Simulation summary

At the DFT (PBEsol) level, Ti10FeCo in I4/mmm shows a density of states within about 0.4 eV of the Fermi level of 1.304 states/eV per atom. According to PBEsol+SOC, UAu<sub>2</sub> in Cmmm (+1% biaxial strain in the (001) plane) has a density of states within about 0.4 eV of the Fermi level of 1.521 states/eV per atom, a largest spin moment on one atom of 2.265 μB and a largest orbital moment on one atom, in size of 1.428 μB. In experiments on unstrained UAu2 (P6/mmm), the ordered moment is 1 μB (for U, 2 K, magnetometry and neutron diffraction). According to DFT (PBEsol), Ag<sub>2</sub>CdSnS<sub>2</sub>Se<sub>2</sub> in Ama2 has a density of states within about 0.4 eV of the Fermi level of 0.315 states/eV per atom and an energy relative to the Fmm2 order of 80.03 meV/atom. According to r2SCAN meta-GGA, Sc6CrIr5 in Immm (at 6 GPa) has a density of states within about 0.4 eV of the Fermi level of 0.310 states/eV per atom, a spin polarisation near the Fermi level of 15.19 % and a largest spin moment on one atom of 3.539 μB. According to DFT-LDA, ZrCrAs in Pnma (on the lattice of ZrCrP) has a density of states within about 0.4 eV of the Fermi level of 0.865 states/eV per atom and a largest spin moment on one atom of 1.372 μB. At the WC level, LiNi<sub>5</sub> in R32 (no spin) shows a density of states within about 0.4 eV of the Fermi level of 1.948 states/eV per atom. At the r2SCAN-L level, InSb (indium antimonide) in Cmcm (+1% biaxial strain in the (010) plane) shows a density of states within about 0.4 eV of the Fermi level of 0.412 states/eV per atom. At the rSCAN level, Fe<sub>2</sub>TeS<sub>6</sub> in P4<sub>2</sub>/mnm shows a density of states within about 0.4 eV of the Fermi level of 0.442 states/eV per atom, a spin polarisation near the Fermi level of 10.83 % and a largest spin moment on one atom of 2.751 μB. According to DFT (PBEsol), MnCu<sub>3</sub>Fe<sub>6</sub>Al<sub>6</sub> in C2 (-1% biaxial strain in the (010) plane) has a density of states within about 0.4 eV of the Fermi level of 0.966 states/eV per atom, a spin polarisation near the Fermi level of -2.76 %, a largest spin moment on one atom of 1.948 μB, an energy relative to the unstrained cell of 2.901 meV/atom and a mean in-plane stress, positive in tension of -4.173 GPa. According to DFT (PBEsol), Ru<sub>6</sub>CoSi<sub>7</sub> in P4/mmm has a density of states within about 0.4 eV of the Fermi level of 0.251 states/eV per atom, a shear modulus (Hill average) of 106.5 GPa, a Young's modulus (Hill average) of 282.4 GPa, an elastic constant C11 of 501.2 GPa, an elastic constant C12 of 159.5 GPa and an elastic constant C13 of 149.1 GPa. According to r2SCAN+D3(BJ), AgNCO in Pm (Pm order with 0% unlike pairs) has a density of states within about 0.4 eV of the Fermi level of 0.107 states/eV per atom and an energy relative to the P21/m order of 249.3 meV/atom. At the DFT (PBEsol) level, FeIr<sub>7</sub> in Fm-3m shows a density of states within about 0.4 eV of the Fermi level of 0.961 states/eV per atom and a largest spin moment on one atom of 2.624 μB. According to PBEsol+SOC, AlMo in C2/m has a density of states within about 0.4 eV of the Fermi level of 0.604 states/eV per atom. According to HSE06 hybrid DFT, CaLa3Pd2Si2 in P1 has a density of states within about 0.4 eV of the Fermi level of 0.510 states/eV per atom. According to rev-vdW-DF2, Hf<sub>4</sub>Ag<sub>3</sub>PdCu<sub>4</sub> in Fmm2 has a density of states within about 0.4 eV of the Fermi level of 0.454 states/eV per atom. At the HSE06 hybrid DFT level, Ta<sub>3</sub>O<sub>8</sub> in Pmma (+1.5% uniaxial strain along [010], other dimensions held) shows a density of states within about 0.4 eV of the Fermi level of 0.331 states/eV per atom, an energy relative to the unstrained cell of 5.916 meV/atom and a uniaxial stress, positive in tension of 9.218 GPa.